Computed values

formula & symmetry & system & theory & remark & result & measured \\
\hline
ZrNbB2 & C2, monoclinic & substitutional gallium on the boron site (9-fold site), site fraction 1/14 & r2SCAN meta-GGA & - & density of states N(E) averaged over approximately EF ± 0.4 eV 0.375 states/eV per atom & - \\
Sr2Ta2O7 & Cmcm, orthorhombic & - & SevenNet-l3i5 (machine-learned potential) & - & V/N 14.4 Å³/atom & Sr2Ta2O7 (Cmc21): volume 13.84 Å³/atom (diffraction) \\
Ag4CuNiAl2Te8 & C2, monoclinic & - & PET-OMat-S (machine-learned potential) & - & V/N 29.6 Å³/atom & - \\
Ga3AlSe4 & P63mc & neutral Se vacancy (site 2 of 4), 48-atom cell, from the pure elements & optB88-vdW & doubtful: it includes the strain energy of another functional's geometry & formation energy 3.21 eV & - \\
BaMgAu & P-62m, hexagonal & - & PET-OMAD-S (machine-learned potential) & - & V/N 28.3 Å³/atom & - \\
Y3Pt2Ni (001) surface & P21/m, monoclinic & film thickness 10.5 Å & r2SCAN meta-GGA & - & density of states N(E) averaged over approximately EF ± 0.2 eV 0.680 states/eV per atom & - \\
RhCo (110) surface & I41/amd, tetragonal & film thickness 10.2 Å & GGA-PBEsol & - & surface formation energy 2.79 J/m^2 & - \\
WNi9Sn2 & P4/mmm, tetragonal & - & HSE06 hybrid DFT & - & density of states N(E) averaged over approximately EF ± 0.4 eV 0.556 states/eV per atom & - \\
Au3Sn2Ge2 & C2/m & (110) surface, 11.3 Å film & MGGAC & - & vacuum work function 4.73 eV & - \\
Cr2Cu2SbS6 & C2/m, monoclinic & - & GGA-PBEsol & - & K0 60 GPa & - \\
CaMg5Se6 & C2/m, monoclinic & neutral magnesium vacancy (site 2 of 3), cell size N_atoms = 36 & HSE06 hybrid DFT & - & computed maximum gap around the Fermi energy 3.104 eV; computed E_LUMO − E_HOMO 0.000 eV & - \\
CrB-type TaB & - & - & rev-vdW-DF2 & - & density of states N(E) averaged over approximately EF ± 0.4 eV 0.211 states/eV per atom & - \\
GeSi2 & Amm2, orthorhombic & neutral germanium vacancy (next to 1 Ge and 3 Si), 36-atom host supercell, Ge-rich regime & GGA-PBEsol & - & formation energy 3.52 eV & - \\
Au4Si & C2221 & Sn substituting for Si, 1 in 6 & HSE06 hybrid DFT & - & substitution energy E_sub 0.37 eV & - \\
Ti3FePd12 & P-6m2 & neutral B interstitial, 48-atom cell & optPBE-vdW & doubtful & total magnetic moment per cell 12.85 μB & - \\
K3CoN6O12 & Fm-3, cubic & neutral nitrogen vacancy, cell size N_atoms = 44 & BEEF-vdW & - & total magnetic moment per cell 1 μB; largest local magnetic moment (spin contribution) 0.404 μB & - \\
Sc2ZrPd3 & P4/mmm, tetragonal & - & PET-OMAD-S (machine-learned potential) & without LO-TO splitting & top zone-centre optical mode 239 cm-1 & - \\
Ba2AuCu (010) surface & Amm2, orthorhombic & film thickness 11.3 Å & HSE03 & - & vacuum work function 2.78 eV & - \\
Hf2NbGe & P4/mmm, tetragonal & - & AM05 & - & density of states N(E) averaged over approximately EF ± 0.4 eV 0.760 states/eV per atom & - \\
Fr2NbF6 & P-3m1, trigonal & neutral niobium self-interstitial, supercell size: 27 atoms, reference: pure elements & GGA-PBEsol & - & formation energy 4.96 eV & - \\
UBi2 (001) surface & P4/nmm, tetragonal & film thickness 8.8 Å & GGA-PBEsol & not the ground state & vacuum work function 4.29 eV & - \\
TeO3 & R-3c, rhombohedral & substitutional platinum on the tellurium site, site fraction 1/8 & sX-LDA & - & total magnetic moment per cell 2 μB & - \\
MgSc5N6 & C2/m & - & PET-OMAD-S (machine-learned potential) & - & formation energy -1.81 eV per atom & - \\
Pd2Au5Ag2 & - & (001) film, about 8 Å thick (on the ordered crystal's own axes), with Cu for the outermost Au & HSE06 hybrid DFT & doubtful & density of states N(E) averaged over approximately EF ± 0.2 eV 0.195 states/eV per atom & - \\